Calculated properties

TlBAs<sub>2</sub> (I-42d) | HSE06 | computed lowest direct bandgap: 0.64 eV
LiLu<sub>2</sub>NbO<sub>6</sub> (Pmn2<sub>1</sub>) | HSE06 | computed lowest direct bandgap: 5.21 eV | density: 7.07 g cm⁻³
Na<sub>3</sub>ScCl<sub>6</sub> (P2<sub>1</sub>/c) | r²SCAN+rVV10 | computed lowest direct bandgap: 4.49 eV
lithium zinc nitride (F-43m) | HSE06 | computed lowest direct bandgap: 1.90 eV; vs measured: band gap 1.98 eV (photoacoustic spectroscopy)
hexasodium disilicate (P1) | HSE06 | computed lowest direct bandgap: 5.16 eV
Cu<sub>4</sub>NbS<sub>4</sub>Cl (C2) | HSE06 | computed lowest direct bandgap: 2.87 eV
BPS<sub>3</sub> (P2<sub>1</sub>2<sub>1</sub>2<sub>1</sub>) | HSE06 | computed lowest direct bandgap: 3.52 eV
CsRbGeF<sub>6</sub> (P312) | HSE06 | computed lowest direct bandgap: 7.97 eV | density: 3.29 g cm⁻³ | E<sub>hull</sub> (compound itself excluded from the hull): 44 meV/atom